1. Sn$_2$MoNbS$_8$ (Pmm2), neutral Nb on the Sn site (Nb$_{Sn}$) (site 2 of 2), supercell of 24 atoms: MS0 density of states within about 0.4 eV of the Fermi energy 0.374 states/eV per atom
2. AlMn$_2$B$_2$ (P4/mbm): MS0 density of states within about 0.4 eV of the Fermi energy 0.319 states/eV per atom, electron spin polarization in an energy window around E$_F$ 61.81 %, maximum local spin moment 0.552 μB [measured: AlMn2B2 (Cmmm): ordered moment 0.71 μB (for Mn, at 1.6 K, by neutron diffraction)]
3. Co6AgCu (C2/m), Fe substituting for Co (next to 2 Ag, 8 Co and 2 Cu), 1 in 24: DFT-r2SCAN density of states within about 0.4 eV of the Fermi energy 0.796 states/eV per atom, electron spin polarization in an energy window around E$_F$ -68.51 %, total magnetization of the cell 45.84 μB, maximum local spin moment 2.933 μB
4. Sn$_2$YCa (P4/mmm), substitutional La on the Y site (La$_{Y}$), 25% La substitution: DFT-PBEsol density of states within about 0.4 eV of the Fermi energy 0.592 states/eV per atom
5. AlB2-type VB2 (P6/mmm): optB88-vdW density of states within about 0.4 eV of the Fermi energy 0.404 states/eV per atom
6. AlPt$_5$ (Cmmm), substitutional Ni on the Pt site (Ni$_{Pt}$) (site 1 of 3), 1 of 30 replaced: HISS density of states within about 0.4 eV of the Fermi energy 0.411 states/eV per atom, electron spin polarization in an energy window around E$_F$ -0.82 %, total magnetization of the cell 6.19 μB, maximum local spin moment 0.952 μB
7. Sc$_4$AsS$_2$ (P2$_1$/m), substitutional Ge on the As site (Ge$_{As}$), 1 of 4 replaced: HSE12 density of states within about 0.4 eV of the Fermi energy 0.380 states/eV per atom
8. Al$_2$Sr$_3$Si$_2$ (C2/m), substitutional Sn on the Al site (Sn$_{Al}$), 1 of 10 replaced: MS0 density of states within about 0.4 eV of the Fermi energy 0.290 states/eV per atom
9. L10 FeNi, substitutional Sn on the Ni site (Sn$_{Ni}$), 25% Sn substitution: DFT-PBEsol density of states within about 0.4 eV of the Fermi energy 0.869 states/eV per atom, electron spin polarization in an energy window around E$_F$ -45.49 %, total magnetization of the cell 11.4 μB, maximum local spin moment 2.509 μB
10. Mo$_4$NbTa$_3$ (P4/mmm), substitutional vanadium on the Nb site, 1 of 4 replaced: r2SCAN+SOC density of states within about 0.4 eV of the Fermi energy 0.713 states/eV per atom
11. NbHf$_4$CN$_4$ (Cm), neutral N vacancy (V$_{N}$) (site 4 of 4), supercell of 30 atoms: DFT-HSE06 density of states within about 0.4 eV of the Fermi energy 0.274 states/eV per atom
12. SnGaRu$_2$Sc$_4$ (R-3m), substitutional Cd on the Ga site (Cd$_{Ga}$), 1 of 4 replaced: r2SCAN+SOC density of states within about 0.4 eV of the Fermi energy 0.484 states/eV per atom
13. SrCuGe (P4/nmm), Ni substituting for Cu, 1 in 8: DFT-PBEsol density of states within about 0.4 eV of the Fermi energy 0.550 states/eV per atom
14. Y3Pd2Ga (P4/mmm): DFT-HSE06 density of states within about 0.4 eV of the Fermi energy 0.479 states/eV per atom
15. Ga$_4$Au$_3$Sr$_2$Sb (C222), substitutional Li on the Ga site (Li$_{Ga}$) (site 2 of 3), 1 of 12 replaced: DFT (LDA) density of states within about 0.4 eV of the Fermi energy 0.401 states/eV per atom
16. ω-Ti, substitutional Si impurity (Si$_{Ti}$) (11-fold site), 1 of 36 replaced: r2SCAN+SOC density of states within about 0.4 eV of the Fermi energy 1.028 states/eV per atom
17. CuY$_3$Mg$_3$Si$_2$ (P-62m): DFT (LDA) density of states within about 0.4 eV of the Fermi energy 0.394 states/eV per atom
18. Fe3Al2Si (P63/mmc), neutral Al vacancy, 36-atom cell: DFT-r2SCAN density of states within about 0.4 eV of the Fermi energy 0.424 states/eV per atom, electron spin polarization in an energy window around E$_F$ -26.74 %, total magnetization of the cell 32 μB, maximum local spin moment 1.978 μB
19. Al$_2$Ni$_3$PdZr$_2$ (P3m1): optB88-vdW density of states within about 0.4 eV of the Fermi energy 0.631 states/eV per atom
20. Zr3CN (R3m), Hf substituting for Zr (next to 3 N), 1 in 21: DFT-HSE06 density of states within about 0.4 eV of the Fermi energy 0.428 states/eV per atom
21. Sc2SeS (P63/mmc), P substituting for Se, 1 in 8: MS-B86bl density of states within about 0.4 eV of the Fermi energy 0.370 states/eV per atom
22. Si$_{11}$C (P3m1), substitutional Ge on the C site (Ge$_{C}$), 1 of 4 replaced: BEEF-vdW density of states within about 0.4 eV of the Fermi energy 0.077 states/eV per atom
23. InNi$_2$Mg (P4/mmm): DFT-r2SCAN density of states within about 0.4 eV of the Fermi energy 0.544 states/eV per atom
24. GaRh$_3$Sc$_2$ (P-3m1): DFT-PBEsol density of states within about 0.4 eV of the Fermi energy 0.304 states/eV per atom
25. HfCoF$_6$ (Fm-3m), substitutional Cu on the Co site (Cu$_{Co}$), 1 of 4 replaced: r2SCAN+rVV10 (remark: doubtful: the run may have ended in a false, metastable or unconverged electronic or spin state) density of states within about 0.4 eV of the Fermi energy 0.361 states/eV per atom, electron spin polarization in an energy window around E$_F$ -100 %
26. AlCuPt$_2$ (P4/mmm), substitutional Ni on the Cu site (Ni$_{Cu}$), 1 of 8 replaced: DFT-PBEsol density of states within about 0.4 eV of the Fermi energy 0.313 states/eV per atom
27. AlCu$_5$Pt$_6$ (C2/m): optB88-vdW density of states within about 0.4 eV of the Fermi energy 0.591 states/eV per atom
28. Pt$_3$RhSc$_3$ (R-3): HSE12s density of states within about 0.4 eV of the Fermi energy 0.380 states/eV per atom
29. BiPS (Pnma): DFT-r2SCAN density of states within about 0.4 eV of the Fermi energy 0.097 states/eV per atom
30. Pd$_3$Co$_7$ (P-6m2): AM05 density of states within about 0.4 eV of the Fermi energy 1.092 states/eV per atom, electron spin polarization in an energy window around E$_F$ -65.91 %, maximum local spin moment 1.881 μB
31. ZnWNb$_6$ (I4/mmm), neutral W on the Zn site (W$_{Zn}$), supercell of 32 atoms: DFT-r2SCAN density of states within about 0.4 eV of the Fermi energy 0.915 states/eV per atom
32. ScZr5Rh6 (Cmmm): DFT-PBEsol density of states within about 0.4 eV of the Fermi energy 0.892 states/eV per atom